DFT results

Within r²SCAN, tetragonal Sc₃ZrPt₂ (No. 123) is found to have a computed Eg of 0.00 eV. Within HSE06+D3(BJ), trigonal TaW₂S₄Se₂ (No. 156) (under biaxial strain of +2.25% in the (0001) plane, other dimensions fixed) is found to have a computed Eg of 0.00 eV. NiGe (P63/mmc) was studied in SCAN, where its computed Eg equals 0.00 eV. Within r²SCAN, monoclinic Cr₃WB₄ (No. 7) ((001) biaxial strain, ε = +1.2%) is found to have a computed Eg of 0.00 eV. Within DD-RSH-CAM, cubic Cs₂NaBiBr₆ (No. 225) is found to have a computed Eg of 4.96 eV. Within PBEsol+DMFT, Ti2Rh2Co2ZnAl (Pmmm) is found to have a computed Eg of 0.00 eV. monoclinic Zr₃VMoC₅ (No. 8) was studied in PBEsol, where its computed Eg equals 0.00 eV. Within optPBE-vdW, monoclinic C₆H₁₁Cl₃O₂ (No. 14) is found to have a computed Eg of 5.32 eV. hexagonal Nb₃Ni₂ (No. 194) (under +3.38% shear between [11-20] and [0001]) was studied in PBEsol, where its computed Eg equals 0.00 eV. Within HSE06, trigonal Ge₃Si₄C₅ (No. 156) is found to have a computed Eg of 0.00 eV. Measurements on unstrained InGaZnO4 (phase not stated) find a band gap of 3.4 eV. rhombohedral InGaZnO₄ (No. 160) ((10-10) biaxial strain, ε = +1.5%) was studied in HSE06, where its computed Eg equals 2.86 eV. tetragonal BeFeSi (No. 107) (in the unit cell of BeOsSi) was studied in HSE06, where its computed Eg equals 1.18 eV. Within r²SCAN, hexagonal MnS (No. 186) (remark: not the ground state) is found to have a computed Eg of 0.90 eV. tetragonal Pt₄Te (No. 114) (in the unit cell of Pt₄Se) was studied in r²SCAN, where its computed Eg equals 0.00 eV. orthorhombic TiWRu₃Al₃ (No. 25) was studied in OFR2, where its computed Eg equals 0.00 eV. Within SCAN, tetragonal Li₂BaNb₂O₇ (No. 139) (in the unit cell of Li₂SrNb₂O₇) is found to have a computed Eg of 1.93 eV. Fe3Ir13 (Amm2) was studied in HSE06, where its computed Eg equals 0.00 eV. Experiment gives unstrained SrCuO2 (Cmcm) a band gap of 1.42 eV (single crystal, 300 K, polarized absorption). SrCuO2 (Cmcm) (+2% uniaxial strain along [010], other dimensions held) was studied in HISS (remark: doubtful), where its computed Eg equals 1.54 eV. tetragonal SrPbHfNbO₆ (No. 129) was studied in PBEsol, where its computed Eg equals 0.00 eV. monoclinic C₂H₉N₄O₄As (No. 9) (in the unit cell of C₂H₉N₄O₄P) was studied in r²SCAN+D3(BJ), where its computed Eg equals 5.38 eV. Within PBEsol, tetragonal HfTi₄C₄P (No. 139) is found to have a computed Eg of 0.00 eV. Within HSE06+D3, monoclinic C₂H₄N₂O₂ (No. 14) is found to have a computed Eg of 4.95 eV. monoclinic C₆FI₂N₃O₆ (No. 5) (at 2 GPa) was studied in HISS, where its computed Eg equals 3.04 eV. Within r²SCAN+D3(BJ), trigonal W₃S₂Se₂Te₂ (No. 156) ((0001) biaxial strain, ε = -2%) (remark: doubtful: the gap is so narrow that the bands may be crossed or inverted) is found to have a computed Eg of 0.04 eV.